Experimentally, YN (Fm-3m) has a formation enthalpy of -299.2 kJ/mol (cubic, 298 K). BEEF-vdW, with its ensemble's spread predicts that rock-salt YN (Fm-3m) has a formation enthalpy of -1.7 eV per atom.
RPBE predicts that YCu2 (Imma, #74) has a formation enthalpy of -0.3 eV per atom.
r2SCAN+D4 predicts that C14 ScMn2 (P63/mmc) has a formation enthalpy of -0.1 eV per atom.
Experimentally, Na2MoO4 (Fd-3m) has a formation enthalpy of -1466 kJ/mol (298 K). HSE predicts that Na2MoO4 (Fd-3m) has a formation enthalpy of -2.1 eV per atom.
r²SCAN predicts that ScAg2 (I4/mmm, #139) has a formation enthalpy of -0.3 eV per atom.
HSE06, corrected for spin-orbit coupling predicts that CsGdZnTe3 (Cmcm, #63) has a formation enthalpy of -1.3 eV per atom.
When DyFeO3 (Pnma) is measured, the formation enthalpy is -1370 kJ/mol (298.15 K, solid-state electrochemical cells and DSC). GGA-PBEsol gives dysprosium orthoferrite (DyFeO3) (Pnma, #62) a formation enthalpy of -2.5 eV per atom.
rev-vdW-DF2 predicts that neodymium ditelluride (NdTe2) (P4/nmm, #129) has a formation enthalpy of -1.3 eV per atom.
revTPSS predicts that Ba2ZrS4 (I4/mmm, #139) has a formation enthalpy of -2.0 eV per atom.
In the lab, EuSe (Fm-3m) shows a formation enthalpy of -392.4 kJ/mol, or -2.033 eV/atom (rock-salt, 298 K). optB88-vdW gives rocksalt europium selenide a formation enthalpy of -2.1 eV per atom.
LAK gives HgIn2Se4 (I-4) a formation enthalpy of -0.6 eV per atom.
r²SCAN predicts that scheelite yttrium lithium fluoride has a formation enthalpy of -4.1 eV per atom.
HSE06+D3 predicts that 1T-hafnium ditelluride has a formation enthalpy of -1.0 eV per atom.
SCAN gives langasite-type CTGS a formation enthalpy of -2.9 eV per atom.
r2SCAN+rVV10 gives KSi2P3 (C2/c, #15) a formation enthalpy of -0.4 eV per atom.
In the lab, NiAl (Pm-3m) shows a formation enthalpy of -118.4 kJ/mol. HSE06+D3 predicts that CsCl-type nickel monoaluminide has a formation enthalpy of -0.8 eV per atom.
Experiment gives RuS2 (Pa-3) a formation enthalpy of -48.1 kcal/mol (298 K). PET-OMATPES (a learned potential that was trained on r2SCAN), at its own relaxed structure and not DFT's gives laurite (ruthenium disulfide) a formation enthalpy of -0.7 eV per atom.
r2SCANh gives CaSi2B2O8 (Pnma) a formation enthalpy of -3.0 eV per atom.
As measured, NaI (Fm-3m) has a formation enthalpy of -287.7 kJ/mol (compiled standard enthalpy). B3LYP gives NaI (Fm-3m) a formation enthalpy of -1.5 eV per atom.
In the lab, SnF4 (I4/mmm) shows a formation enthalpy of -1188 kJ/mol, or -2.463 eV/atom (298.15 K). LAK predicts that tin(IV) fluoride (SnF4) (I4/mmm, #139) has a formation enthalpy of -2.7 eV per atom.
r2SCAN+D3 predicts that BaNiF4 (Cmc21) has a formation enthalpy of -3.3 eV per atom.
BLYP predicts that TlPbI3 (Cmcm) has a formation enthalpy of -0.7 eV per atom.
When ScAu2 (I4/mmm) is measured, the formation enthalpy is -250.2 kJ/mol (high-temperature direct synthesis calorimetry). PBE0 gives ScAu2 (I4/mmm, #139) a formation enthalpy of -0.9 eV per atom.
When NiP2 (C2/c) is measured, the formation enthalpy is -40 kcal/mol (298 K). r2SCAN-L predicts that monoclinic NiP2 (C2/c) has a formation enthalpy of -0.4 eV per atom.
PET-MAD (a learned potential that was trained on r2SCAN), at its own relaxed structure and not DFT's predicts that D022 niobium trialuminide (I4/mmm, #139) has a formation enthalpy of -0.5 eV per atom.
Experiment gives ZrPd (Cm) a formation enthalpy of -122.6 kJ/mol (high-temperature mixing calorimetry at 1400 K). DFT-LDA predicts that ZrPd (Cmcm, #63) has a formation enthalpy of -0.7 eV per atom.
Experiment gives SeO2 (P42/mbc) a formation enthalpy of -230 kJ/mol (298 K). LAK predicts that downeyite (selenium dioxide) has a formation enthalpy of -0.7 eV per atom.
vdW-DF3-opt2 gives AuGa2 (Fm-3m, #225) a formation enthalpy of -0.2 eV per atom.
HSE gives Li3NiCoMnO6 (C2, #5) a formation enthalpy of -1.8 eV per atom.
In experiments on FeCO3 (R-3c), the formation enthalpy is -740.6 kJ/mol (298 K). optB88-vdW predicts that calcite-type iron carbonate has a formation enthalpy of -1.3 eV per atom.
In the lab, LaSe (Fm-3m) shows a formation enthalpy of -398.5 kJ/mol (298.15 K, derived from measured atomisation enthalpy, Knudsen effusion mass spectrometry). PBE0 gives NaCl-type lanthanum monoselenide a formation enthalpy of -2.2 eV per atom.
BEEF-vdW predicts that K2CuIn3Se6 (C2/c) has a formation enthalpy of -0.8 eV per atom.